Calculated properties

compound & symmetry & system & functional & atomic volume [Å^3/atom] & expt. \\
\hline
ordered Hf$_{0.5}$Zr$_{0.5}$Cl$_{4}$ & P2, No. 3 & - & PBE+D3(BJ) & 27.3 & - \\
VSi & Pnma & - & GGA-PBE & 13.3 & - \\
high quartz (SiO$_{2}$) & - & biaxial ε$_{∥}$ = -3%, (0001) plane & GGA-PBEsol & 13.5 & unstrained SiO2 (P6222): volume 13.23 Å³/atom (diffraction) \\
ZnSeCl & P21/m & - & DFT-LDA & 21.2 & - \\
In$_{8}$Te$_{2}$Se$_{3}$S$_{3}$ & P3m1, No. 156 & - & MACE-MPA-0+D3(BJ) (machine-learned potential) & 30.3 & - \\
Al$_{2}$GaBN$_{4}$ & P3m1, No. 156 & - & MACE-MPA-0 (machine-learned potential) & 9.8 & - \\
In$_{3}$P$_{2}$As & I$\bar{4}$m2, No. 119 & - & rev-vdW-DF2 & 27.4 & - \\
SiC & P6$_{3}$/mmc, No. 194 & - & PBE+D3(BJ) & 15.8 & SiC (R3m): volume 10.35 Å³/atom (diffraction) \\
TiNbCN & R3m & - & r²SCAN & 10.4 & - \\
ordered W$_{0.75}$Mo$_{0.25}$S$_{2}$ & Pmm2, No. 25 & - & rev-vdW-DF2 & 17.9 & - \\
InGaAl2P4 & Cm & -3% biaxial strain in the (001) plane & PET-OMat-S (machine-learned potential) & 21.3 & - \\
ordered GaP$_{0.5}$Sb$_{0.5}$ & R3m, No. 160 & - & GGA-PBEsol & 24.2 & - \\